Calculated properties

crystal	symmetry	system	theory	remark	result	measured
2H-Ag	-	-	r²SCAN	-	unit cell dimension a 2.886 Å; c 4.795 Å; density ρ 10.36 g/cm³; nearest-neighbor distance averaged over all atoms 2.886 Å; shortest Ag–neighbor distance in the first coordination shell 2.886 Å; maximum first-shell Ag–neighbour separation r_max 2.920 Å	a = 2.93, c = 4.79 Å (diffraction); Ag (Fm-3m): density 10.5 g/cm³ (bulk)
CaAuO2	C2/m	-	PBEsol	-	unit cell dimension a 6.804 Å; unit cell dimension b 9.489 Å; c 3.421 Å; density ρ 8.090 g/cm³; nearest-neighbor distance averaged over all atoms 2.124 Å; ∠(a, c) of the conventional cell 90.15 deg	-
tetragonal HfSnO4	I-4m2	(110) in-plane biaxial strain of -0.8%	r²SCAN	-	unit cell dimension a 3.963 Å; c 10.50 Å; density ρ 7.276 g/cm³; nearest-neighbor distance averaged over all atoms 2.047 Å; shortest Hf–neighbor distance in the first coordination shell 2.050 Å; maximum first-shell Hf–neighbour separation r_max 2.125 Å	-
trigonal KNaCu2Se2	P-3m1	-	HSE06	-	unit cell dimension a 4.170 Å; c 8.920 Å; density ρ 4.292 g/cm³; nearest-neighbor distance averaged over all atoms 2.694 Å; shortest Na–neighbor distance in the first coordination shell 3.117 Å; maximum first-shell Na–neighbour separation r_max 3.155 Å	-
monoclinic BaSnS2	Pm	-	r²SCAN	-	unit cell dimension a 4.411 Å; unit cell dimension b 4.361 Å; c 6.136 Å; density ρ 4.663 g/cm³; nearest-neighbor distance averaged over all atoms 2.696 Å; ∠(a, c) of the conventional cell 105.0 deg	BaSnS2 (monoclinic, P21/c): density 4.65 g/cm³ (calculated from X-ray cell)
monoclinic GaAl3PAs3	Cm	(010) in-plane biaxial strain of -1.5%	r²SCAN	-	unit cell dimension a 12.99 Å; unit cell dimension b 4.014 Å; c 6.784 Å; density ρ 3.875 g/cm³; nearest-neighbor distance averaged over all atoms 2.393 Å; shortest P–neighbor distance in the first coordination shell 2.355 Å	-
orthorhombic Sc5InN6	Pmmm	-	HSE06	-	unit cell dimension a 3.197 Å; unit cell dimension b 4.517 Å; c 9.563 Å; density ρ 5.093 g/cm³; nearest-neighbor distance averaged over all atoms 2.238 Å	-
monoclinic Ba2Bi2O5	P21/c	-	HSE06	-	unit cell dimension a 7.465 Å; unit cell dimension b 7.457 Å; c 6.282 Å; density ρ 7.462 g/cm³; nearest-neighbor distance averaged over all atoms 2.197 Å; ∠(a, c) of the conventional cell 100.5 deg	a = 7.341, b = 7.579, c = 6.072 Å (synchrotron X-ray and neutron powder diffraction, on the paper's own axes)
TlPF6	R-3m	-	r²SCAN	doubtful: two programs disagree under PBEsol	unit cell dimension a 7.423 Å; shortest Tl–neighbor distance in the first coordination shell 2.982 Å	-
C54 RuAl2	-	-	PBEsol	-	unit cell dimension a 4.702 Å; unit cell dimension b 7.976 Å; c 8.771 Å; density ρ 6.261 g/cm³; nearest-neighbor distance averaged over all atoms 2.566 Å; shortest Ru–neighbor distance in the first coordination shell 2.566 Å	a = 4.715 Å (on the paper's own axes), density 6.206 g/cm³ (X-ray)
CuAu-ordered CuInS2	-	(001) in-plane biaxial strain of -1%	HSE06	-	unit cell dimension a 3.909 Å; c 5.594 Å; density ρ 4.710 g/cm³; nearest-neighbor distance averaged over all atoms 2.371 Å; shortest Cu–neighbor distance in the first coordination shell 2.337 Å; maximum first-shell Cu–neighbour separation r_max 2.337 Å	unstrained CuInS2 (chalcopyrite, I-42d): density 4.75 g/cm³; unstrained CuInS2 (P-4m2): a = 3.932, c = 5.498 Å (single crystal, single-crystal X-ray diffraction)
anticotunnite Li2S	-	-	HSE06	-	unit cell dimension a 6.262 Å; unit cell dimension b 3.786 Å; c 7.199 Å; density ρ 1.788 g/cm³; nearest-neighbor distance averaged over all atoms 2.414 Å; average distance from Li to its 3 nearest neighbors 2.470 Å	Li2S (Fm-3m): density 1.66 g/cm³
hexagonal La2PdNiSb2	P-6m2	-	r²SCAN	-	unit cell dimension a 4.529 Å; c 8.365 Å; density ρ 7.670 g/cm³; nearest-neighbor distance averaged over all atoms 2.855 Å	-
cubic TaW	Fd-3m	-	r²SCAN	-	unit cell dimension a 6.456 Å; density ρ 18.01 g/cm³; nearest-neighbor distance averaged over all atoms 2.796 Å	-
Ta3WCo2	Fmm2	-0.75% biaxial strain in the (001) plane	r²SCAN	-	unit cell dimension a 4.866 Å; unit cell dimension b 8.537 Å; c 8.570 Å; density ρ 15.76 g/cm³; nearest-neighbor distance averaged over all atoms 2.528 Å; shortest W–neighbor distance in the first coordination shell 2.571 Å	-
tetragonal K2SrTa2O7	I4/mmm	-	r²SCAN	-	unit cell dimension a 3.979 Å; c 21.77 Å; density ρ 6.163 g/cm³; nearest-neighbor distance averaged over all atoms 2.143 Å	a = 3.986, c = 21.785 Å (diffraction)
orthorhombic Ta6CN5	Amm2	-	r²SCAN	-	unit cell dimension a 5.822 Å; unit cell dimension b 9.092 Å; c 5.204 Å; density ρ 14.08 g/cm³; nearest-neighbor distance averaged over all atoms 2.081 Å	-
monoclinic Sn5GeSi4C2	Cm	(001) in-plane biaxial strain of +2%	r²SCAN	-	unit cell dimension a 7.009 Å; unit cell dimension b 12.00 Å; c 6.833 Å; density ρ 4.938 g/cm³; nearest-neighbor distance averaged over all atoms 2.188 Å; shortest Ge–neighbor distance in the first coordination shell 2.135 Å	-
triclinic SrAg2SiS3Se	P1	-	PBEsol	-	unit cell dimension a 6.090 Å; unit cell dimension b 6.111 Å; c 6.111 Å; density ρ 4.807 g/cm³; nearest-neighbor distance averaged over all atoms 2.361 Å	-
orthorhombic TiNiGe	Pnma	-	r²SCAN	-	unit cell dimension a 6.229 Å; unit cell dimension b 3.724 Å; c 7.092 Å; density ρ 7.235 g/cm³; nearest-neighbor distance averaged over all atoms 2.436 Å; shortest Ti–neighbor distance in the first coordination shell 2.603 Å	a = 6.244, b = 3.747, c = 7.147 Å (powder, experimental cell quoted from ICSD 53862, on the paper's own axes), density 7.11 g/cm³ (NiTiSi type, 293 K, X-ray density, X-ray diffraction)
quartz (SiO2)	P3221	pressure: 4.5 GPa	r²SCAN	-	unit cell dimension a 4.757 Å; c 5.299 Å; density ρ 2.882 g/cm³; nearest-neighbor distance averaged over all atoms 1.607 Å; shortest O–neighbor distance in the first coordination shell 1.607 Å; maximum first-shell O–neighbour separation r_max 1.615 Å	SiO2 (α-quartz, P3121) at ambient pressure: a = 4.91, c = 5.371 Å (polycrystal, natural mineral in ore, XRD Rietveld refinement); SiO2 (β-quartz (low-temperature form, trigonal), P3121) at ambient pressure: density 2.65 g/cm³ (293 K)
monoclinic TiW3	C2/m	-	PBEsol	-	unit cell dimension a 5.426 Å; unit cell dimension b 8.950 Å; c 3.142 Å; density ρ 16.00 g/cm³; nearest-neighbor distance averaged over all atoms 2.701 Å; average distance from W to its 8 nearest neighbors 2.718 Å	-
tetragonal Ag4BC	P4/mmm	-	PBEsol	-	unit cell dimension a 3.912 Å; c 5.532 Å; density ρ 8.910 g/cm³; nearest-neighbor distance averaged over all atoms 2.391 Å	-
Ca2AuCu	Fm-3m	-	r²SCAN	-	unit cell dimension a 7.141 Å; density ρ 6.214 g/cm³; nearest-neighbor distance averaged over all atoms 3.092 Å	-